Within r2SCAN, HgZn<sub>4</sub>S<sub>2</sub>Te<sub>3</sub> (space group Cm) (-2.25% biaxial strain in the (001) plane, other dimensions held) is found to have an effective mass of electrons of 0.13 m_e.
Within PBEsol, FeCo<sub>4</sub>Ni<sub>8</sub> (space group C2/m) (at 8 GPa) is found to have a magnetic moment per atom of 1.1 μB per atom.
Within HSE06, NbCo<sub>3</sub>NiAg (space group Cc) is found to have a calculated energy gap of 0.0 eV.
Cs2NaScCl6 double perovskite (space group Fm-3m) was studied in LDA (remark: doubtful), where its reciprocal of the direction-averaged inverse hole effective mass equals 1.448 m_e.
Within LAK, In<sub>2</sub>AlN<sub>3</sub> (space group P3m1) (+1.5% uniaxial strain along [0001]) is found to have a reciprocal of the direction-averaged inverse hole effective mass of 0.401 m_e.
Nb<sub>5</sub>Si<sub>3</sub> (space group I4/mcm) was studied in HSE06, where its atomic volume equals 16 Å^3/atom. In experiments on it, the volume is 16.03 Å³/atom (diffraction).
CuInSe<sub>2</sub> (space group C2/m) was studied in PBEsol, where its atomic volume equals 20 Å^3/atom. In the lab, CuInSe2 (I-42d) shows a volume of 24.29 Å³/atom (diffraction).
SrAu<sub>2</sub>Zn<sub>2</sub> (space group P4/nmm) was studied in r2SCAN, where its atomic volume equals 21 Å^3/atom.